Computed values

[HSE06] KNdO2 in R-3m: largest atomic spin magnetic moment = 2.882 μB
[PBE] ScNiGe in Pnma: largest atomic spin magnetic moment = 0.000 μB
[LDA] CuMnRbTe2 in I-4m2, under uniaxial strain of +1.2% in the [001] direction: largest atomic spin magnetic moment = 4.008 μB
[HSE06] MoPt2S4Te2 in C2/m: largest atomic spin magnetic moment = 1.693 μB
[HSE06] O3Pu2 in P-3m1 (remark: doubtful: it relaxed to a cell whose proportions differ from the given one's by over 8%): largest atomic spin magnetic moment = 4.324 μB; vs measured: ordered moment = 0.6 μB (powder, for Pu, neutron diffraction below the Neel temperature of 19 K)
[PBEsol] F5FeTl2 in P4/mmm: largest atomic spin magnetic moment = 4.048 μB
[HSEsol] Eu2H6Mg in P-3m1: largest atomic spin magnetic moment = 6.711 μB
[rVV10] F3V in C2/m: largest atomic spin magnetic moment = 1.620 μB
[PBEsol+SOC] ClErLa2O4 in P4/mmm (remark: not the ground state): largest atomic spin magnetic moment = 2.702 μB, highest atom-resolved orbital moment mL in absolute value = 3.254 μB
[HSE06] NiPd5 in P-62m: largest atomic spin magnetic moment = 1.270 μB
[HSE12] ClCrS in Pmmn: largest atomic spin magnetic moment = 3.046 μB
[r²SCAN] CuO8P2Zn2 in P-1, -1.2% (100) biaxial strain: largest atomic spin magnetic moment = 0.681 μB, strain energy per atom = 1.854 meV atom⁻¹, avg. in-plane stress (+ = tension) = -1.929 GPa